crystal; symmetry; system; theory; result; experiment
CsZnF3; Pm-3m; -; DFT (r2SCAN); "D_calc 5.653 g/cm3; avg. NN distance rNN 2.283 Å; lattice parameter along the a axis 4.217 Å; avg. NN distance at the Zn site (6 neighbors) 2.108 Å"; -
Fe6PtAu; P4/mmm; -0.75% uniaxial strain along [110]; DFT-PBEsol; average volume per atom 12.6 A^3/atom; -
trigonal Te; #154; -0.8% uniaxial strain along [1-100]; revPBE; average volume per atom 36.5 A^3/atom; unstrained Te (P3121): volume = 33.94 Å³/atom (diffraction)
MnFeCo2; #123; -; DFT (LDA); "density of electronic states g(E) within roughly 0.2 eV on either side of the Fermi level 0.645 states/eV per atom; average electron speed at the Fermi level 2.729 10⁵ m/s; spin polarization near EF 54.72 %; highest spin moment of any atom 2.856 Bohr magnetons"; -